Simulation summary

| compound | symmetry | case | method | volume [Å3/atom] | experiment |
|---|---|---|---|---|---|
| Cl4 Cs1 In1 | P42/nmc | -0.75% biaxial strain in the (001) plane | DFT (PBEsol) | 37.2 | - |
| PdSe | P42/m | -2.4% uniaxial strain along [110] | DFT (PBEsol) | 19.4 | unstrained PdSe (P42/mbc): volume 19.50 Å³/atom (153 K, diffraction) |
| Li2Pd | P6/mmm | - | DFT (PBEsol) | 13.5 | volume 14.02 Å³/atom (diffraction) |
| hexagonal cesium magnesium trichloride | P63/mmc | -0.75% uniaxial strain along [0001] | DFT (PBE) | 29.9 | - |
| As1 Ga3 Sb2 | I-4m2 | +1.5% biaxial strain in the (001) plane | DFT (LDA) | 26.2 | - |
| Hf2 Nb1 | P-3m1 | - | DFT (PBEsol) | 20.9 | - |
| Mo1 O9 W2 | Cmmm | -0.75% biaxial strain in the (001) plane | PET-MAD-S 1.6 (machine-learned potential) | 14.7 | - |
| MgZnO2 | Cm | - | SevenNet-0 (machine-learned potential) | 12.4 | - |
| C1 Mo1 Nb1 Si1 | P3m1 | - | rSCAN | 13.3 | - |
| HT-clinoenstatite magnesium metasilicate | - | - | rigid-ion Morse (force field) | 11.0 | MgSiO3 (Pbca): volume 10.43 Å³/atom (diffraction) |
| InGa3O6 | R-3 | - | MACE-MPA-0 (machine-learned potential) | 10.8 | - |
| NbSnTe4 | P3m1 | +1.5% biaxial strain in the (0001) plane | rVV10 | 31.6 | - |
| C7 Ta6 W1 | C2/m | - | MACE-MPA-0 (machine-learned potential) | 11.1 | - |
| bismuth(III) telluride (Bi2Te3) | R-3m | - | MACE-MPA-0+D3(BJ) (machine-learned potential) | 33.9 | volume 33.87 Å³/atom (diffraction) |
| Al1 Ga1 P2 | P-4m2 | +1.5% biaxial strain in the (001) plane | rSCAN | 20.8 | - |
| C1 F5 Y3 | P-62m | at 2 GPa | PET-OMAD-S (machine-learned potential) | 13.8 | - |
| K1 O6 Sn2 Y1 | P4/mmm | - | DFT (r2SCAN) | 13.0 | - |
| C1 Ge2 Pb2 Ta1 | P3m1 | at 1.5 GPa | PET-MAD-S 1.6 (machine-learned potential) | 21.6 | - |
| Fe5 Ge2 Mn1 Sn2 | Cm | +2% uniaxial strain along [100] | MACE-MPA-0 (machine-learned potential) | 15.2 | - |
| Al5 Cu1 Nb1 Ti1 | P4/mmm | -1% biaxial strain in the (001) plane | DFT (PBEsol) | 15.1 | - |
| CdHgBiF | P-6m2 | - | PBE+D3(BJ) | 29.1 | - |
| Ge1 O8 Si1 Sn2 | C2 | -1.5% uniaxial strain along [100] | DFT (PBEsol) | 15.6 | - |
| PbSnBi2 | R3m | at 4 GPa | PET-OMat-S (machine-learned potential) | 30.8 | - |
| Co1 Mn1 Ni2 | Pmmm | - | DFT (PBEsol) | 10.7 | - |